* half-Heusler ScNiBi, (001)-plane biaxial strain: -1.6%: GGA-PBE (remark: doubtful: the gap is so narrow that the bands may be crossed or inverted) calculated band gap 0.14 eV
* petedunnite (CaZnSi$_2$O$_6$) in No. 15, +0.75% shear deformation between [100] and [010]: GGA-PBEsol calculated band gap 4.15 eV
* cinnabar (HgS) in No. 154: HSE06 hybrid DFT calculated band gap 1.82 eV [measured: band gap = 2.0 eV (red form)]
* Pb$_4$S$_3$Se in No. 166, -2.4% [0001] uniaxial strain, lateral dimensions fixed: DFT-LDA calculated band gap 0.00 eV
* Al$_3$As$_2$Sb in No. 21: GGA-PBEsol calculated band gap 0.81 eV
* Tl2SnPbI6 in P4/m: HSEsol calculated band gap 1.58 eV
* BeF$_2$ in No. 72: PBE0@PBE calculated band gap 11.32 eV
* rutile TiO$_2$ in No. 136, ε_[001] = +2.4%, uniaxial: GGA-PBE calculated band gap 1.76 eV [measured: unstrained TiO2 (rutile, P42/mnm): band gap = 3.0 eV (direct)]
* Cs$_2$InBiCl$_6$ in No. 123: GGA-PBEsol calculated band gap 0.00 eV
* Cs$_3$RbF$_4$ in No. 65, ε_[100] = +0.75%, uniaxial: PBE0@PBE calculated band gap 7.99 eV
* SmS in Fm-3m: HSE03 calculated band gap 0.00 eV [measured: band gap = 0.2 eV]
* GeSnI4, sheet, -1.5% biaxial strain in its plane: HSE06+D3(BJ) calculated band gap 2.58 eV
* Ag$_3$Cu$_3$N$_2$ in No. 115: HSE06+D3(BJ) calculated band gap 1.37 eV
* Ag$_2$CO$_3$ in No. 11: GGA-PBE calculated band gap 0.50 eV [measured: band gap = 2.5 eV (monoclinic)]
* HfSnO$_4$ in No. 115: GGA-PBE calculated band gap 1.76 eV
* In$_4$PAs$_3$ in No. 25, (001)-plane biaxial strain: +1.2%: PW91 calculated band gap 0.00 eV
* BaSrZr$_2$O$_6$ in No. 123: TPSS calculated band gap 3.35 eV
* double perovskite ScPb$_2$SbO$_6$: GGA-PBE calculated band gap 2.71 eV
* CoNi$_3$ in No. 194: GGA-PBEsol calculated band gap 0.00 eV
* In$_4$Al$_2$P$_3$Sb$_3$ in No. 8: SCAN (remark: doubtful: the gap is so narrow that the bands may be crossed or inverted) calculated band gap 0.13 eV
* NaNbO$_3$ in No. 160: GW (G0W0 from LDA) calculated band gap 4.06 eV [measured: NaNbO3 (Pbcm): band gap = 3.78 eV (295 K, spectroscopic ellipsometry)]
* LaNi$_4$Ga in No. 187: r2SCAN meta-GGA calculated band gap 0.00 eV
* diamond (C), (110)-plane biaxial strain: +2%: PBEsol+D3(BJ) calculated band gap 3.79 eV [measured: unstrained C (diamond, Fd-3m): band gap = 5.3 eV (300 K)]
* Al4TeSeS2, 2D slab: GGA-PBEsol calculated band gap 1.34 eV